As measured, C4HN5 (P21/c) has a volume of 12.52 Å³/atom (110 K, diffraction). C₄HN₅ (space group P2₁/c) was studied in PET-OMAD-S+D3(BJ) (machine-learned potential), where its volume equals 12 Å³/atom. TiNb (space group Pmmn) was studied in DFT-PBEsol, where its volume equals 17 Å³/atom. RuIn3 (space group P42/mnm) (+2% biaxial strain in the (110) plane) was studied in DFT-PBEsol, where its volume equals 23 Å³/atom. Within SevenNet-l3i5 (machine-learned potential), MgCd₅S₅Se (space group P3m1) is found to have a volume of 26 Å³/atom. PtMoSe₄ (space group C2/m) was studied in GFN1-xTB (tight binding) (remark: doubtful: it relaxed to a cell whose proportions differ from the given one's by over 8%), where its volume equals 20 Å³/atom. Ga₇AlTeSe₇ (space group P3m1) was studied in r2SCAN+D3(BJ), where its volume equals 25 Å³/atom. CaBAsO5 (space group P3121) was studied in hybrid DFT (HSE06), where its volume equals 12 Å³/atom. Within DFT (r2SCAN), RuCo4NiAl2 (space group R-3m) is found to have a volume of 12 Å³/atom. ScTiPbN (space group P-6m2) was studied in r2SCAN+SOC, where its volume equals 16 Å³/atom. Experimentally, BaAuSn3 (I4mm) has a volume of 27.75 Å³/atom (293 K, diffraction). BaAuSn₃ (space group I4mm) was studied in DFT-PBEsol, where its volume equals 28 Å³/atom. TiRuFeGe (space group F-43m) was studied in DFT (r2SCAN), where its volume equals 13 Å³/atom. Within DFT-PBEsol, LaAlB₂O₆ (space group R-3) is found to have a volume of 10 Å³/atom. Within hybrid DFT (HSE06), Nb2P3 (space group C2/m) is found to have a volume of 17 Å³/atom. Within r2SCAN+rVV10, HfNbSe₂Te₂ (space group C2/m) is found to have a volume of 26 Å³/atom. Within vdW-DF3-opt1, Cd₂SeTe (space group P4/nmm) is found to have a volume of 25 Å³/atom. CuAu-ordered Ga2PAs (space group P-4m2) (+2% biaxial strain in the (001) plane) was studied in DFT (LDA), where its volume equals 22 Å³/atom. Within DFT (r2SCAN), CaCoGe (space group P4/nmm) (at 6 GPa) is found to have a volume of 17 Å³/atom. LaMnNP (space group P4/nmm) (spins alternating (001) planes) was studied in DFT-PBEsol, where its volume equals 15 Å³/atom. NiAg₈In₅ (space group Amm2) (at 5 GPa) was studied in PET-OMAD-S (machine-learned potential), where its volume equals 17 Å³/atom. Within DFT-PBEsol, Ba2Au3Pb4As (space group P-4m2) is found to have a volume of 28 Å³/atom. Within DFT (r2SCAN), Cs₂NaCoC₆N₆ (space group Fm-3m) (+2.4% biaxial strain in the (001) plane) is found to have a volume of 21 Å³/atom. In the lab, unstrained Sr2FeTaO6 (P21/c) shows a volume of 12.57 Å³/atom (diffraction). Sr₂FeTaO₆ (space group P4/mmm) (+3% biaxial strain in the (001) plane) was studied in vdW-DF-cx (remark: doubtful), where its volume equals 13 Å³/atom. Hf3ZrSe3Te5 (space group P3m1) (at 1 GPa) was studied in HSE06+D3(BJ), where its volume equals 26 Å³/atom. Within r2SCAN+D3(BJ), Pt₅Se₆Te₄ (space group P-3m1) is found to have a volume of 22 Å³/atom. Measurements on unstrained Ca3SnO (Pm-3m) find a volume of 22.59 Å³/atom (diffraction). antiperovskite Ca3SnO (space group Pm-3m) (-1.5% biaxial strain in the (110) plane) was studied in DFT-PBEsol, where its volume equals 21 Å³/atom. Ge5Si4C (space group Imm2) (-0.5% biaxial strain in the (001) plane) was studied in GFN1-xTB (tight binding), where its volume equals 20 Å³/atom. Within DFT (r2SCAN), Ni₄Ru₃Al (space group Pmmm) is found to have a volume of 12 Å³/atom. As measured, CBr4 (C2/c) has a volume of 31.88 Å³/atom (diffraction). Within r2SCAN+D3(BJ), CBr₄ (space group I-42m) is found to have a volume of 30 Å³/atom. Within DFT-PBEsol, TiMnIrPd (space group P42/mmc) is found to have a volume of 14 Å³/atom. Within hybrid DFT (HSE06), Ba₄BiO₆ (space group R-3c) (+1.2% biaxial strain in the (10-10) plane) is found to have a volume of 19 Å³/atom. Pd₅TlSb (space group P4/mmm) was studied in DFT (r2SCAN), where its volume equals 18 Å³/atom. Within PET-OMAD-S (machine-learned potential), WIrO₄ (space group Cmmm) (+1% biaxial strain in the (100) plane) is found to have a volume of 11 Å³/atom.